## Pb₂TiCaO₆ [No. 99]
HSE results
calculated Eg^dir: 3.065 eV

## BiCdCsBr₆ [No. 149]
WC results
remark: doubtful: it relaxed to a cell whose proportions differ from the given one's by over 8%
calculated band gap: 3.12 eV

## AuSr₂LiO₄ [No. 123]
LDA results
harmonic mean of the directional hole effective masses: 1.191 m0
Hill shear modulus: 56.64 GPa
VRH-averaged elastic modulus E: 144.6 GPa
C11: 260.2 GPa
C12: 67.29 GPa

## PtCo₃Mn₄ [No. 123], in the Mn₄Co₃Ni lattice
GGA-PBEsol results
calculated band gap: 0.00 eV

## A15 V3Ge [Pm-3n]
rSCAN results
average volume per atom: 13.3 A^3/atom
experimental value: volume = 13.55 Å³/atom (diffraction)

## CuAg₄Ba₂Ge₃ [No. 115], under biaxial strain of +1.5% in the (001) plane
GGA-PBEsol results
optical reflectivity at a wavelength of 589 nm: 57.24 %
real refractive index (589 nm): 2.118
extinction coefficient at 589 nm: 3.177
real refractive index (193 nm): 1.121
extinction coefficient at 193 nm: 1.790

## NbWB2 [Amm2]
LDA results
near-Fermi-level density of states (DOS, window half-width ≈ 0.2 eV): 0.373 states/eV per atom

## RhLuH₆ [No. 166]
r²SCAN results
Debye temperature (elastic): 417.4 K